Computed values

We ran SevenNet-0 (machine-learned potential) on FeVMnSi (F-43m) (superlattice period 1 + 1) (remark: not the ground state) and found that its cell volume per atom is 11.5 A^3/atom.
When TiZrLa2Ge2 (P-4m2) is calculated with DFT (r2SCAN), the cell volume per atom is 24.5 A^3/atom.
We ran SevenNet-0 (machine-learned potential) on Zn2SeS (P3m1) (superlattice period 2 + 2) and found that its cell volume per atom is 21.9 A^3/atom.
We ran PET-OMat-S (machine-learned potential) on NiTi2 (I4/mmm) and found that its cell volume per atom is 14.6 A^3/atom. As measured, NiTi2 (Fd-3m) has a volume of 15.11 Å³/atom (diffraction).
We ran DFT-PBEsol on C49 TiSi2 (Cmcm) and found that its cell volume per atom is 13.9 A^3/atom. Experiment gives TiSi2 (Fddd) a volume of 14.14 Å³/atom (diffraction).
We ran DFT (r2SCAN) on Na2NbCl2Br4 (C2/m) and found that its cell volume per atom is 28.8 A^3/atom.
When Ge2AsP (Amm2) (superlattice period 1 + 1) is calculated with DFT (LDA), the cell volume per atom is 18.8 A^3/atom.
When SnNi2Sb (Amm2) is calculated with PET-OMat-S (machine-learned potential), the cell volume per atom is 16.8 A^3/atom.
When CoRhPtW (Pma2) (superlattice period 2 + 2) is calculated with DFT-PBEsol, the cell volume per atom is 13.5 A^3/atom.
When Zr2TeSe (Pmc2_1) (superlattice period 1 + 1) is calculated with DFT-PBEsol, the cell volume per atom is 21.9 A^3/atom.
When CuPdPtCo2Si (Pmm2) (superlattice period 3 + 3) is calculated with MACE-MPA-0 (machine-learned potential), the cell volume per atom is 14.6 A^3/atom.
When NbNiPd (Pmmm) (1 + 1 superlattice) is calculated with DFT (LDA), the cell volume per atom is 13.7 A^3/atom.
We ran optB88-vdW on Ir2Pb3 (P-3m1) and found that its cell volume per atom is 23.9 A^3/atom.
When Au2Cr3V3 (R32) (superlattice period 1 + 1) is calculated with SevenNet-0 (machine-learned potential), the cell volume per atom is 14.0 A^3/atom.
When Cu2PrLaO6 (R-3) (superlattice period 2 + 2) is calculated with SevenNet-l3i5 (machine-learned potential), the cell volume per atom is 11.7 A^3/atom.
We ran PET-OMAD-S (machine-learned potential) on HgCdAs2P2 (C2) (superlattice period 1 + 1) and found that its cell volume per atom is 23.4 A^3/atom.
We ran DFT (r2SCAN) on Zn2SiGeP4 (Pm) (superlattice period 1 + 1) and found that its cell volume per atom is 19.6 A^3/atom.
When SmLiTeSe (R3m) (superlattice period 1 + 1) is calculated with PET-OMat-S (machine-learned potential), the cell volume per atom is 27.1 A^3/atom.
When HgAg2Li2Hf (Cm) is calculated with DFT (r2SCAN), the cell volume per atom is 18.0 A^3/atom.
When NbMoRu2Co2 (P-6m2) (1 + 1 superlattice) is calculated with DFT (LDA), the cell volume per atom is 12.8 A^3/atom.
When Mg2PtCu3 (R-3m) is calculated with EAM (force field) (remark: doubtful: it relaxed to a cell whose proportions differ from the given one's by over 8%), the cell volume per atom is 15.5 A^3/atom.
When Al5Ir (P4/mmm) is calculated with PET-MAD-S 1.6 (machine-learned potential), the cell volume per atom is 15.4 A^3/atom.
We ran DFT-PBEsol on AgYLi2 (F-43m) and found that its cell volume per atom is 20.3 A^3/atom.
We ran mBEEF on Nb2Hf2C2SeS (P3m1) (superlattice period 2 + 2) and found that its cell volume per atom is 14.5 A^3/atom.